Calculated properties

## MoSSe (Imm2, no. 44), isolated sheet, 2 layers
PBE+D3(BJ) results
calculated smallest direct gap: 1.426 eV

## CdHgZnTe3(010) (Cm, no. 8), 9.2 Å film
GLLB-SC results
calculated smallest direct gap: 1.941 eV

## KYS2(11-20) (R-3m, no. 166), 6.1 Å film
HSE06@PBE results
calculated smallest direct gap: 3.047 eV

## zinc-blende AlAs(110) (F-43m, no. 216), 12.2 Å film
HSE06 results
calculated smallest direct gap: 2.311 eV
experimental value: bulk AlAs (zincblende, F-43m): smallest direct gap 3.0 eV

## CsSrBr3 (Pnma, no. 62)
PBEsol results
calculated smallest direct gap: 4.609 eV

## ordered Sb2Se1.5Te1.5(010) (C2/m, no. 12), 4.1 Å film
PBEsol+D3 results
calculated smallest direct gap: 1.603 eV

## SnPtS2Se2 (Pm, no. 6), isolated sheet, 3 layers
HSE06 results
calculated smallest direct gap: 1.534 eV

## InB3P2Sb2 (R3m, no. 160)
HSE03 results
calculated smallest direct gap: 0.550 eV

## ZrO2, (100) film, about 10 Å thick, with S for the outermost O
HSE06@PBE results
calculated smallest direct gap: 3.112 eV

## ordered AlP0.5As0.5(11-20) (R3m, no. 160), 3.9 Å film
HSEsol results
calculated smallest direct gap: 2.930 eV

## LiCa4GaAs4(010) (Cm, no. 8), 8.5 Å film
HSE06@PBE results
calculated smallest direct gap: 1.001 eV

## wurtzite InAs (P63mc), (10-10) surface, 3.7 Å film
PBEsol results
calculated smallest direct gap: 1.401 eV
experimental value: InAs (wurtzite, P63mc): band gap 0.48 eV (nanostructure, 10 K, polarized photocurrent spectroscopy)